Sn4S3Se2Te3 (space group Pm)
functional: PBE+D3(BJ)
formation energy: -0.29 eV atom⁻¹

SiGe5N8 (space group Pm, monoclinic), (001) biaxial strain, ε = +0.5%
functional: vdW-DF2
calculated band-gap energy: 2.54 eV

nickel (space group Fm-3m, cubic)
functional: r²SCAN
elastic constant C12: 174.2 GPa
elastic constant C44: 146.0 GPa
largest atomic spin magnetic moment: 0.747 μB
Hill-averaged Poisson ratio: 0.289
longitudinal acoustic velocity (polycrystalline average): 6.261 km/s
transverse wave speed cT in a polycrystalline solid: 3.408 km/s
experiment: C12 150 GPa (fcc, single crystal), C44 118 GPa (fcc, single crystal, 298 K), ordered moment 0.62 μB (for Ni, neutron scattering), Poisson's ratio 0.31 (fcc), longitudinal speed of sound 6040 m/s (298 K), transverse speed of sound 3 km/s (approximate)

CuAu-I GaAlAs2
functional: PBE0@PBE
calculated min. direct gap: 2.465 eV

AlSc2P3 (space group P-6m2, hexagonal)
functional: GGA-PBE
remark: doubtful: it includes the strain energy of another functional's geometry
formation energy: -1.00 eV atom⁻¹

CdK4P2 (space group R-3m, rhombohedral), at the lattice parameters of K4ZnP2
functional: GGA-PBE
remark: doubtful
ε(0): 8.2

yttrium hafnate (space group Fd-3m, cubic), at the lattice parameters of Y2Ru2O7
functional: HSE
calculated band-gap energy: 4.32 eV

HgCa2Sb (space group Fm-3m, cubic), (111) biaxial strain, ε = +3%
functional: GGA-PBEsol
remark: doubtful
ΔE vs. the undeformed cell: 10.22 meV/atom

palladium diantimonide (space group Pa-3, cubic)
functional: GGA-PBEsol
lattice parameter a: 6.464 Å
crystallographic density Dx: 8.608 g/cc
⟨dNN⟩: 2.675 Å
experiment: a = 6.45 Å (C2 (pyrite type), diffraction), density 8.625 g/cm³ (pyrite, 298 K)

Ga2In3P2As3 (space group R3m, rhombohedral)
functional: r²SCAN+rVV10
formation energy: -0.35 eV atom⁻¹

cubic barium zirconate, P4mm symmetry prior to optimization
functional: HSE06@PBE
calculated band-gap energy: 4.97 eV
experiment: band gap 5.3 eV (cubic perovskite)

GaAlY6C2 (space group Fm-3m, cubic)
functional: PET-MAD-S 1.6 (machine-learned potential)
polycrystalline shear modulus in the Voigt-Reuss-Hill approximation: 65.36 GPa
Young's modulus (Voigt–Reuss–Hill average): 156.8 GPa
elastic constant C11: 182.7 GPa
elastic constant C12: 39.29 GPa
elastic constant C44: 61.45 GPa
Hill-averaged Poisson ratio: 0.200

Al2Ga2P3As (space group Pm, monoclinic), (100) biaxial strain, ε = +2.4%
functional: DFT-LDA
conduction-band effective mass: 0.10 m0

AlGa2As3 (space group I-4m2, tetragonal), (001) biaxial strain, ε = +2%
functional: HSE06@PBE
calculated min. direct gap: 0.992 eV

FeZr6Te2 (space group P-62m, hexagonal)
functional: GGA-PBEsol
density of states N(E) averaged over approximately EF ± 0.2 eV: 0.827 states/eV per atom

Mo3WSe3Te5 (space group Pm, monoclinic), (001) biaxial strain, ε = -3%
functional: r²SCAN+D3(BJ)
atomic volume: 23.1 Å³/atom

Ga3In2YSc3N9 (space group P31m, trigonal), uniaxially strained by -3% along [1-100], zero transverse strain
functional: GGA-PBEsol
conduction-band effective mass: 0.53 m0

AgAl5Se8 (space group F-43m), -3% biaxial strain in the (001) plane
functional: HSE06@PBE
calculated band-gap energy: 1.78 eV

ScGaO3 (space group R3c, rhombohedral)
functional: SCAN
remark: doubtful: it includes the strain energy of another functional's geometry
formation energy: -2.96 eV atom⁻¹

Pb4C3Ge (space group Amm2), -2% biaxial strain in the (010) plane
functional: r²SCAN
density of states N(E) averaged over approximately EF ± 0.2 eV: 0.175 states/eV per atom
ΔE vs. the undeformed cell: 7.719 meV/atom
average in-plane stress (σxx + σyy)/2 (tensile > 0): -2.713 GPa

MoW2VSi8 (space group P2/m, monoclinic), (010) biaxial strain, ε = +2%
functional: GGA-PBE
density of states N(E) averaged over approximately EF ± 0.4 eV: 0.269 states/eV per atom
ΔE vs. the undeformed cell: 16.67 meV/atom
average in-plane stress (σxx + σyy)/2 (tensile > 0): 9.487 GPa

BaSnHf2O6 (space group P4/mmm)
functional: GGA-PBEsol
remark: without LO-TO splitting
maximum zone-center phonon frequency (no LO-TO splitting): 771 cm^-1

Mo3TaS6Se2 (space group Pm, monoclinic), (001) biaxial strain, ε = +1%
functional: PBE+D3(BJ)
lattice parameter a: 5.630 Å
b lattice parameter: 3.252 Å
lattice parameter c: 12.16 Å
crystallographic density Dx: 6.109 g/cc
⟨dNN⟩: 2.439 Å
shortest S–neighbor distance in the first coordination shell: 2.410 Å

IrAgCd4Al2 (space group R3m), at 15 GPa
functional: GGA-PBEsol
crystallographic density Dx: 10.62 g/cc
⟨dNN⟩: 2.689 Å
shortest Ag–neighbor distance in the first coordination shell: 2.719 Å
longest Ag–neighbour distance in the first coordination sphere: 2.783 Å
relative volume change: -18.63 %

TiCdP2 (space group R3m, rhombohedral)
functional: HSE
calculated band-gap energy: 0.82 eV

Zn2Mg3O5 (space group C2/m, monoclinic), (001) biaxial strain, ε = -0.8%
functional: rigid-ion Morse (force field)
ΔE vs. the undeformed cell: 1.315 meV/atom
average in-plane stress (σxx + σyy)/2 (tensile > 0): -2.886 GPa

Ti2GaCuO6 (space group R3, rhombohedral), uniaxially strained by +0.8% along [1-100]
functional: GGA-PBE
ΔE vs. the undeformed cell: 0.366 meV/atom
longitudinal stress in uniaxial tension (+) or compression (−): 1.551 GPa

Nb3Mn2KO10 (space group P4/mmm, tetragonal)
functional: PBE+U
atomic volume: 14.7 Å³/atom

SbTaCl8 (space group P2/m)
functional: PBE+D3(BJ)
remark: doubtful
harmonic mean of the directional hole effective masses: 1.045 m0

Ti2CaSrO6 (space group P4mm, tetragonal)
functional: DFT-LDA
calculated band-gap energy: 1.73 eV

zinc-blende SiGe (space group F-43m), +1.6% biaxial strain in the (001) plane
functional: GFN1-xTB (tight binding)
ΔE vs. the undeformed cell: 4.131 meV/atom
average in-plane stress (σxx + σyy)/2 (tensile > 0): 1.742 GPa

Ga4SbAs3 (space group P-43m, cubic), uniaxially strained by +3% along [110]
functional: PET-OMAD-S (machine-learned potential)
ΔE vs. the undeformed cell: 5.876 meV/atom
longitudinal stress in uniaxial tension (+) or compression (−): 2.552 GPa